Computed values

At the DFT (PBEsol) level, AlAs4Ga5P2 [#146] (+1.2% uniaxial strain along [1-100]) (remark: without LO-TO splitting) shows an ω_max(Γ) of 403 cm⁻¹.

According to hybrid DFT (HSE06), AsBaMn2N [#107] (remark: doubtful: it relaxed to a cell whose proportions differ from the given one's by over 8%) has an E_f of -0.49 eV/atom.

At the DFT (r2SCAN) level, K2Sb2SSe3 [P1] shows an electron band mass of 0.43 mₑ.

According to hybrid DFT (HSE06), TiMoRu3Ni3 [P4mm] (remark: doubtful: it includes the strain energy of another functional's geometry) has an E_f of -0.16 eV/atom.

At the RS-DDH+SOC level, F6Fr2GaNa [#225] shows a calculated direct gap Eg,dir of 9.329 eV.

At the optPBE-vdW level, BaIn2Mg [#225] shows a cell volume per atom of 31.1 Å³/atom.

According to DFT (r2SCAN), InN8Sc6Y [#65] (remark: without LO-TO splitting) has an ω_max(Γ) of 661 cm⁻¹.

At the hybrid DFT (HSE06) level, CoIO6Sr [#149] (remark: without LO-TO splitting) shows an ω_max(Γ) of 738 cm⁻¹.

According to DFT (PBEsol), Ag2GaSnSr [#5] (remark: doubtful: it relaxed to a cell whose proportions differ from the given one's by over 8%) has a cell volume per atom of 22.8 Å³/atom.

According to DFT (LDA), Al2As2InSb [#71] has an E_f of -0.10 eV/atom.

According to DFT (PBEsol), LiScSe2 [#164] has an E_f of -1.61 eV/atom.

At the DFT (PBEsol) level, C2MgO6Pb [#148] shows a calculated E_gap of 4.20 eV.

According to hybrid DFT (HSE06), O2Pb [#12] (at 12 GPa) has a cell volume per atom of 11.5 Å³/atom. In experiments on O2Pb (P42/mnm) at ambient pressure, the volume is 13.88 Å³/atom (diffraction).

According to MACE-MPA-0 (machine-learned potential), LuP2Ti2Zr [#107] (+1.5% biaxial strain in the (001) plane, other dimensions held) has a lowest zone-centre optic mode frequency (negative when imaginary) of 107.8 cm⁻¹.

According to MACE-MPA-0 (machine-learned potential), CuLaNiP2 [#119] (remark: without LO-TO splitting) has an ω_max(Γ) of 264 cm⁻¹.

According to DFT (r2SCAN), Hg4Se2SnTe3 [#8] has a mean density of states in a window of roughly ±0.2 eV centred on EF of 0.190 states/eV per atom.

According to DFT (r2SCAN), CuAlTe2 [I-42d] (remark: without LO-TO splitting) has an ω_max(Γ) of 319 cm⁻¹.

According to HISS, Pt2Se3Te [#156] has a mean density of states in a window of roughly ±0.2 eV centred on EF of 0.125 states/eV per atom.

At the HISS level, Ba2CrNbO6 [Fm-3m] (remark: not the ground state) shows a calculated E_gap of 4.56 eV.

At the PBEsol+U level, Cl6CrMg [#148] shows a mean density of states in a window of roughly ±0.2 eV centred on EF of 0.557 states/eV per atom, a spin polarisation near the Fermi level of 91.54 % and a maximum local spin moment of 2.722 Bohr magnetons.

According to hybrid DFT (HSE06), TaNb2HfN4 [Pmm2] has a calculated E_gap of 0.00 eV.

At the DFT (PBEsol) level, CuIrS2 [#11] shows an electron band mass of 0.36 mₑ.

According to r2SCAN+SOC, Cl6GaIn2Na [#148] (remark: doubtful) has a hole effective mass mh* harmonically averaged over directions of 1.297 mₑ.

At the DFT (r2SCAN) level, VW3 [#65] (remark: without LO-TO splitting) shows an ω_max(Γ) of 272 cm⁻¹.